{"compound": "trigonal Ba2Pd", "space_group": "P-3m1", "method": "optB86b-vdW", "net magnetic moment μ [μ_B/atom]": 0.00}
{"compound": "VWN3", "space_group": "P21/c", "method": "r2SCAN", "net magnetic moment μ [μ_B/atom]": 0.00}
{"compound": "orthorhombic PtCuGe2", "space_group": "Pnnm", "method": "r²SCAN+rVV10", "net magnetic moment μ [μ_B/atom]": 0.00}
{"compound": "orthorhombic Ag4ZnS3", "space_group": "Pca2_1", "method": "r²SCAN+rVV10", "net magnetic moment μ [μ_B/atom]": 0.00}
{"compound": "CaPb2SnPo2Te2", "space_group": "Pmmm", "method": "r²SCAN+rVV10", "net magnetic moment μ [μ_B/atom]": 0.00}
{"compound": "ScRuSn2", "space_group": "Pbam", "method": "r2SCAN", "net magnetic moment μ [μ_B/atom]": 0.00}
{"compound": "cubic CoPSe", "space_group": "P2_13", "method": "r2SCAN", "net magnetic moment μ [μ_B/atom]": 0.00}
{"compound": "orthorhombic K2ReCl2F4", "space_group": "Cmc2_1", "method": "r2SCAN", "net magnetic moment μ [μ_B/atom]": 0.00}
{"compound": "orthorhombic Pd3SnO5", "space_group": "Cmmm", "method": "r²SCAN+rVV10", "net magnetic moment μ [μ_B/atom]": 0.00}
{"compound": "monoclinic Ir2AsO5", "space_group": "P2_1/c", "method": "r²SCAN+rVV10", "remark": "the magnetic order is undecided", "net magnetic moment μ [μ_B/atom]": 0.03}
{"compound": "tetragonal CsClO4", "space_group": "I-4", "method": "r2SCAN", "net magnetic moment μ [μ_B/atom]": 0.00}
{"compound": "NbMn2C2", "space_group": "P-3", "method": "PBEsol", "net magnetic moment μ [μ_B/atom]": 0.20}
{"compound": "triclinic YBiIrO5", "space_group": "P-1", "method": "HSE06+D3", "net magnetic moment μ [μ_B/atom]": 0.00}
{"compound": "FeWO3F3", "space_group": "R3", "method": "r²SCAN+U+rVV10", "net magnetic moment μ [μ_B/atom]": 0.00}
{"compound": "orthorhombic KMnO2", "space_group": "Cmcm", "method": "r²SCAN+U", "net magnetic moment μ [μ_B/atom]": 0.00}
{"compound": "tetragonal PtS", "space_group": "I4/mmm", "method": "HSE06", "net magnetic moment μ [μ_B/atom]": 0.00}
{"compound": "tetragonal BaBiS2F", "space_group": "P4/nmm", "method": "r²SCAN+rVV10", "net magnetic moment μ [μ_B/atom]": 0.00}
{"compound": "monoclinic CaCuNiTe3", "space_group": "P2_1/m", "method": "r2SCAN", "remark": "the magnetic order is undecided", "net magnetic moment μ [μ_B/atom]": 0.02}
{"compound": "orthorhombic Pt2In3Al", "space_group": "Ibam", "method": "r2SCAN", "net magnetic moment μ [μ_B/atom]": 0.00}
{"compound": "rhombohedral Al4O5", "space_group": "R-3m", "method": "r2SCAN", "net magnetic moment μ [μ_B/atom]": 0.00}
{"compound": "cubic Fe2Al2Si3", "space_group": "Im-3m", "method": "r2SCAN", "net magnetic moment μ [μ_B/atom]": 0.00}
{"compound": "VCo2Pt", "space_group": "Pmmn", "method": "r2SCAN", "remark": "the magnetic order is undecided", "net magnetic moment μ [μ_B/atom]": 0.00}
{"compound": "monoclinic Sc2V3Sb4", "space_group": "P2_1/m", "method": "r²SCAN+rVV10", "net magnetic moment μ [μ_B/atom]": 0.00}
{"compound": "trigonal MgNiGe3As4", "space_group": "P3m1", "method": "r²SCAN+rVV10", "remark": "the magnetic order is undecided", "net magnetic moment μ [μ_B/atom]": 0.01}
{"compound": "orthorhombic CaLaIn4", "space_group": "Imm2", "method": "r2SCAN", "net magnetic moment μ [μ_B/atom]": 0.00}
{"compound": "orthorhombic Mo2Sb3P2", "space_group": "Pmm2", "method": "r²SCAN+rVV10", "net magnetic moment μ [μ_B/atom]": 0.00}
{"compound": "monoclinic TaCrC", "space_group": "Cm", "method": "r2SCAN", "net magnetic moment μ [μ_B/atom]": 0.00}
{"compound": "tetragonal MnFe4SiB2", "space_group": "I4/mcm", "method": "r2SCAN", "net magnetic moment μ [μ_B/atom]": 1.38, "experiment": "MnFe4SiB2 (alloy, tetragonal Cr5B3 type, I4/mcm): saturation moment per atom = 1.065 μB (5 K, SQUID magnetometry)"}
{"compound": "tetragonal Zr2AuIn2", "space_group": "P4/m", "method": "r2SCAN", "net magnetic moment μ [μ_B/atom]": 0.00}
{"compound": "cubic ScNb3C3", "space_group": "Pm-3m", "method": "r2SCAN", "net magnetic moment μ [μ_B/atom]": 0.00}
{"compound": "tetragonal Zr2TiN4", "space_group": "P4_122", "method": "r2SCAN", "net magnetic moment μ [μ_B/atom]": 0.00}
{"compound": "tetragonal La3V4O12", "space_group": "I4/mmm", "method": "r2SCAN", "net magnetic moment μ [μ_B/atom]": 0.00}